When Si_Nb^× in NbSiC2 in P6_3mc, no. 186 (32-atom cell, chemical potentials of the pure elements) is calculated with SevenNet-l3i5 (machine-learned potential), the E_f is -0.65 eV. We ran HSE06@PBE on a 2D sheet of GaInSe2 in R3m, no. 160 (4-layer-thick film) (remark: doubtful) and found that its IP is 5.35 eV. We ran PBE on wurtzite cuprous chloride in P6_3mc, no. 186 and found that its computed energy gap is 0.69 eV. As measured, CuCl (zincblende, F-43m) has a band gap of 3.4 eV. When a 2D sheet of SnSb2Se2Te2 in R3m, no. 160 (2-layer-thick film) is calculated with LDA (remark: doubtful), the work function φ is 4.47 eV. When TiTa2C3 in Immm, no. 71 is calculated with PBE (remark: doubtful: it includes the strain energy of another functional's geometry), the mixing energy relative to TaC and TiC in the Fm-3m structure is -61.36 meV atom⁻¹. When a (11-20) surface slab of tungsten mononitride (about 7 Å thick, with chromium in place of the outermost tungsten) is calculated with LDA, the net magnetization is 0.47 μ_B/atom. When V_W^× in lead(II) tungstate in C2/c, no. 15 (24-atom supercell) is calculated with HSE06 (remark: doubtful), the computed maximum gap around the Fermi energy is 1.496 eV. When undoped PbWO4 (I41/a) is measured, the optical gap is 4.3 eV (exciton peak from polarized reflectivity). We ran LDA on Hf3C2N in I4/mmm and found that its D(E) averaged from about 0.4 eV below to about 0.4 eV above EF is 0.205 states/eV per atom. We ran r2SCAN on Mg substituting for Al in delafossite AgAlO2 in R-3m (1 in 7) and found that its unit cell dimension a is 2.907 angstrom, its unit-cell parameter c is 18.21 angstrom, its mean distance between the dopant and its 6 nearest neighbours is 2.044 angstrom and its volume change per atom is 0.930 %. When Sb_S (site 2 of 3) in Cd4S3Te in P3m1, no. 156 (1 of 12 replaced) is calculated with WC (remark: doubtful: it includes the strain energy of another functional's geometry), the substitution energy is 2.26 eV. When V_Si^× (site 2 of 4) in SnSi4C5 in P3m1, no. 156 (40-atom supercell) is calculated with PBEsol, the computed maximum gap around the Fermi energy is 0.340 eV and the computed energy separation between the highest filled and lowest empty states is 0.024 eV. We ran r2SCAN on a (11-20)-oriented surface of SbPbAsO6 in P312, no. 149 (5.2 Å thick film) and found that its computed energy gap is 3.52 eV. We ran WC on the (110) surface of Al2MnCu in P4/mmm (7.9 Å film) and found that its D(E) averaged from about 0.2 eV below to about 0.2 eV above EF is 0.569 states/eV per atom, its spin polarization around the Fermi energy is -2.08 % and its maximum local spin moment is 2.704 Bohr magnetons. When a (0001)-oriented surface of α-quartz silicon dioxide in P3_221, no. 154 (12.7 Å thick film) is calculated with r2SCAN, the γ_surf is 2.57 J m⁻². Experimentally, SiO2 (quartz, P3121) has a mean surface energy of 0.78 J/m² (powder). We ran PBEsol on a 2D sheet of zirconium(IV) selenide and found that its IP is 5.53 eV. We ran MACE-MPA-0 (machine-learned potential) on Y4Bi3Sb in Pm-3m and found that its cell volume per atom is 31.5 Å³/atom.